Calculated properties

tetragonal ordered GeS₀.₄Se₀.₆ in I4/mmm, tetragonal / GGA-PBEsol / mean atomic volume 20.5 Å^3/atom
IrPtRh4Ni2Al8 in Imm2 / optB86b-vdW / mean density of states in a window of roughly ±0.4 eV centred on EF 0.457 states/eV per atom
La4PtZn2Pd in Pmm2, on the lattice of La4PtNi2Pd / r2SCAN+rVV10 / mean density of states in a window of roughly ±0.2 eV centred on EF 0.926 states/eV per atom
MgHg3S2Se2 in Fmm2 / HSE / ρ 6.554 g/cc / average distance from each atom to its closest neighbor 2.536 Å / unit-cell edge length a 8.464 Å / b-axis length 8.477 Å / cell parameter along the c axis 11.98 Å / mean distance between the mercury site and the 4 closest atoms 2.621 Å
rhombohedral magnesium aluminate in R3m, rhombohedral, -2.4% [11-20] uniaxial strain / HSE / theoretical minimum vertical band gap 6.663 eV / E_strain 5.155 meV/atom / uniaxial stress (+ tensile, − compressive) -7.414 GPa
Ga3AsTe3 in R3m / GGA-PBEsol / mean density of states in a window of roughly ±0.2 eV centred on EF 0.269 states/eV per atom
montroydite (HgO) in Pnma / rev-vdW-DF2 / mean atomic volume 16.7 Å^3/atom; vs measured: volume = 16.07 Å³/atom (diffraction)
rhombohedral AgAu₃In₄O₈ in R-3m, rhombohedral / r²SCAN / theoretical band gap 0.52 eV